How well do first-principles methods describe Ho3Mn3Ga2Si (P-62m)?

Volume
- calculated, r2SCAN: 19.66 Å³/atom
- lab: 19.67 Å³/atom (diffraction)